Al₅Ga₃P₈ (Amm2), neutral H in an interstitial position (Hᵢ), 32-atom supercell, referenced to the pure elements / MACE-MPA-0 (machine-learned potential) / formation energy 1.24 eV
W₂Si (Fddd) / MACE-MPA-0 (machine-learned potential) / formation energy from the elements -0.13 eV per atom
Zn₂Cd₃S₃Te₂ (Cm), Hg on the Cd site (HgCd) (site 3 of 3), substitution level 1/9 / vdW-DF / substitution energy 0.62 eV
Sc₃SiS₂ (C2/m), In on the Sc site (InSc) (site 1 of 2), substitution level 1/15 / r2SCAN / near-Fermi-level density of states (DOS, window half-width ≈ 0.4 eV) 0.341 states/eV per atom
Ti3WNi2 (P4/mmm), (110) surface, 8.7 Å film / r2SCAN / mean nearest-neighbour (NN) spacing 2.486 angstrom / film thickness measured between the outermost atomic centers 6.609 angstrom / minimum interatomic distance 2.413 angstrom
HgNaSe (C2/m), neutral Hg vacancy (VHg), calculated in a cell of 24 atoms / HSE06 (remark: doubtful: the cell, or its vacuum, may be too small for this result) / computed largest spacing between adjacent energy levels near the Fermi level 2.430 eV / computed E_LUMO − E_HOMO 2.430 eV
RuSrGe₃ (P6₃/mmc) / r2SCAN (remark: doubtful: the average over energy may be far from the value at the Fermi level itself, and can even change the other way) / near-Fermi-level density of states (DOS, window half-width ≈ 0.4 eV) 0.354 states/eV per atom
InAlPSb (R3m) / HSE06 (remark: doubtful: it includes the strain energy of another functional's geometry) / formation energy from the elements -0.27 eV per atom
Al₅P₄As(010) (Cm), 7.8 Å thick layer / r2SCAN+D4 (remark: doubtful: it includes the strain energy of another functional's geometry) / surface energy σ 1.09 J/m2
Bi₂Mn₂Ba (I4/mmm) / HSE12 (remark: not the ground state) / near-Fermi-level density of states (DOS, window half-width ≈ 0.2 eV) 0.215 states/eV per atom / spin polarisation of the electronic states near the Fermi level -26.75 % / max. atomic spin moment ms 4.581 μB; vs observed: ordered moment 3.83 μB (for Mn, at 4 K, by neutron diffraction, on a single crystal)
Nb2RhCo2 (P4/mbm), (100) surface, 6.7 Å film / PBEsol / surface energy σ 2.96 J/m2
CaSr₈(001) (I4/mmm), 8.8 Å thick layer / PBEsol / work function φ 2.55 eV
NpAs₂ (P4/nmm), neutral Np self-interstitial (Npᵢ), calculated in a cell of 24 atoms / LDA (remark: doubtful) / cell spin magnetic moment 23.04 μB
Co₃MoSi₅(112̄0) (P3m1), 3.8 Å thick layer / MACE-MPA-0 (machine-learned potential) / surface energy σ 1.76 J/m2
Mg4LaCePtCu (Amm2) / PET-OMat-S (machine-learned potential) / transverse sound velocity vt of the polycrystalline aggregate 2.173 km/s / θD^el 253.6 K
SnCdK₂ (Cmcm), neutral Cd vacancy (VCd), 32-atom supercell, referenced to the pure elements / PBEsol (remark: doubtful: it includes the strain energy of another functional's geometry) / formation energy 1.12 eV
Cu₃CoY₄ (Pmm2), Fe on the Cu site (FeCu) (site 3 of 3), substitution level 1/12 / r2SCAN / cell parameter a 3.798 angstrom / unit-cell parameter b 4.288 angstrom / c 10.27 angstrom / mean distance between the dopant and its 9 nearest neighbours 2.810 angstrom / atomic volume change ΔΩ/Ω0 -0.346 %
SrAg2Al3 (P6/mmm) / WC / near-Fermi-level density of states (DOS, window half-width ≈ 0.4 eV) 0.286 states/eV per atom
Al₃Ni₂Ru (P3̄m1), neutral Al vacancy (VAl) (next to 5 Ni and 3 Ru), 36-atom supercell, referenced to the pure elements / MACE-MPA-0 (machine-learned potential) / formation energy 2.71 eV
InZn₃Ag₃(0001) (P6₃/m), 7.0 Å thick layer / HSE12s / computed E_gap 0.00 eV
TaMnPt2 (I4/mmm), (100) surface, 3.9 Å film / BEEF-vdW (remark: doubtful) / near-Fermi-level density of states (DOS, window half-width ≈ 0.2 eV) 0.928 states/eV per atom
Sc₅C(112̄0) (R3̄m), 9.8 Å thick layer / r2SCAN+D3(BJ) / work function φ 3.08 eV
Al₂FeLaO₆ (R3) / PBEsol (remark: not the ground state) / formation energy from the elements -2.67 eV per atom
NbO (Pm-3m), Rh substituting for Nb, 1 in 12 / AM05 (remark: doubtful: the run may have ended in a false, metastable or unconverged electronic or spin state) / near-Fermi-level density of states (DOS, window half-width ≈ 0.4 eV) 0.485 states/eV per atom / cell spin magnetic moment 0.001 μB / max. atomic spin moment ms 0.001 μB